{"formula": "Sc2RhGa8", "sg": "P4/mmm", "case": "neutral Vac(Ga) (site 1 of 3), 33-atom cell", "xc": "r²SCAN", "average outward relaxation of the first-neighbor shell around the defect [Å]": -0.036, "maximum atomic displacement in the host lattice [Å]": 0.123}
{"formula": "Sc2PdCu2", "sg": "P4/mbm", "xc": "GGA-PBEsol", "density of states N(E) averaged over approximately E_F ± 0.2 eV [states/eV per atom]": 0.815}
{"formula": "BaAg2VS4", "sg": "I222", "case": "neutral Va(V), 32-atom cell", "xc": "PBEsol+DMFT", "largest local d moment surviving at long times in the paramagnet [Bohr magnetons]": 1.033, "largest instantaneous d-electron local moment [Bohr magnetons]": 1.937}
{"formula": "Th5Pb4", "sg": "P6_3/mcm", "case": "Sb(Pb) (9-fold site), 1 in 16", "xc": "SCAN+rVV10", "remark": "doubtful: it includes the strain energy of another functional's geometry", "substitution energy E_sub [eV]": -0.8}
{"formula": "YCo4Al", "sg": "P-6m2", "case": "Pt substituting for Co (6-fold site), 1 in 24", "xc": "GGA-PBEsol", "substitution energy E_sub [eV]": -0.7}
{"formula": "BaCa3O4", "sg": "Pm-3m", "xc": "r2SCAN+rVV10", "remark": "doubtful: it includes the strain energy of another functional's geometry", "ΔE_f [eV/atom]": -3.0}
{"formula": "CaTl3", "sg": "Pm-3m", "case": "neutral B(i), 32-atom cell, Ca-rich", "xc": "SG4", "remark": "doubtful: it includes the strain energy of another functional's geometry", "defect formation energy [eV]": 2.3}
{"formula": "TiCoAl4", "sg": "Amm2", "case": "(010) facet, 5.9 Å film", "xc": "HSE06", "calculated bandgap [eV]": 0.0}
{"formula": "EuCuGa3", "sg": "I4mm", "case": "(100) facet, 8.4 Å film", "xc": "r²SCAN", "remark": "not the ground state", "magnetization M [μB per atom]": 1.4}
{"formula": "Hf6FeIn2", "sg": "P-62m", "case": "Zn substituting for In, 1 in 6", "xc": "GGA-PBEsol", "remark": "doubtful", "substitution energy E_sub [eV]": 0.4}
{"formula": "Co4Pd3Ni3", "sg": "P3m1", "case": "Zn(Pd) (site 3 of 3), 16.7% Zn", "xc": "GGA-PBEsol", "density of states N(E) averaged over approximately E_F ± 0.4 eV [states/eV per atom]": 1.119, "spin polarization near the Fermi level [%]": -61.69, "cell spin magnetic moment [Bohr magnetons]": 18.8, "largest atomic spin magnetic moment [Bohr magnetons]": 1.878}
{"formula": "CaAl2Se4", "sg": "I422", "case": "(100) facet, 14.9 Å film", "xc": "WC", "ionization potential (IP) [eV]": 6.1}
{"formula": "Mo4IrPt2Ni", "sg": "Amm2", "xc": "GGA-PBEsol", "density of states N(E) averaged over approximately E_F ± 0.4 eV [states/eV per atom]": 0.893}
{"formula": "TiAl3-type VPt3", "case": "Ir(V), 20% Ir", "xc": "PBEsol+DMFT", "largest local d moment surviving at long times in the paramagnet [Bohr magnetons]": 0.559, "largest instantaneous d-electron local moment [Bohr magnetons]": 1.962}
{"formula": "Sc3Ge2", "sg": "R-3", "case": "neutral Sc(i), 30-atom cell", "xc": "HSE06", "density of states N(E) averaged over approximately E_F ± 0.4 eV [states/eV per atom]": 0.555}
{"formula": "A-La2O3", "xc": "HSE06", "Hill shear modulus [GPa]": 41.51, "Young's modulus (Voigt–Reuss–Hill average) [GPa]": 111.9, "C11 [GPa]": 215.2, "C12 [GPa]": 127.3, "C13 [GPa]": 83.51, "C33 [GPa]": 138.2}
{"formula": "Fe2Si", "sg": "P-62m", "case": "(10-10) facet, 22.2 Å film", "xc": "HSE06", "magnetization M [μB per atom]": 1.6}
{"formula": "LaGa2Al4", "sg": "Cmmm", "xc": "PET-OMAD-S (machine-learned potential)", "ΔE_f [eV/atom]": -0.2}
{"formula": "CrRh7", "sg": "Fm-3m", "case": "Mn(Cr), 1 in 4", "xc": "GGA-PBEsol", "remark": "doubtful", "cell spin magnetic moment [Bohr magnetons]": 8.428}
{"formula": "Zr2Ti4TaMoGe4", "sg": "I4mm", "xc": "TM", "remark": "doubtful: it includes the strain energy of another functional's geometry", "ΔE_f [eV/atom]": -0.6}
{"formula": "wolframite-type NiMoO4", "sg": "P2/c", "case": "Mn(Ni), 1 in 4", "xc": "r2SCANh", "remark": "not the ground state", "calculated largest E_g near the Fermi energy [eV]": 1.677, "calculated energy separation between the highest filled and lowest empty states [eV]": 1.677, "cell spin magnetic moment [Bohr magnetons]": 11, "largest atomic spin magnetic moment [Bohr magnetons]": 4.221, "experiment": "undoped NiMoO4 (P2/c): band gap 1.7 eV (polycrystal, 295 K, optical reflectance edge)"}
{"formula": "NaSbSeS", "sg": "P2/m", "xc": "r²SCAN", "strong optical absorption onset E_onset at 10 μm⁻¹ [eV]": 2.178, "power reflection coefficient at 589 nm [%]": 36.95, "optical constant n at 589 nm": 4.050, "imaginary refractive index (589 nm)": 0.442, "optical constant n at 193 nm": 0.534, "imaginary refractive index (193 nm)": 1.919}
{"formula": "CoAgAl2", "sg": "Fm-3m", "case": "(110) facet, 6.4 Å film", "xc": "GGA-PBEsol", "density of states N(E) averaged over approximately E_F ± 0.2 eV [states/eV per atom]": 0.570}
{"formula": "BaPtGe3", "sg": "I4mm", "case": "(100) facet, 4.6 Å film", "xc": "HSE06", "remark": "doubtful: it includes the strain energy of another functional's geometry", "E_surf [J m⁻²]": 0.8}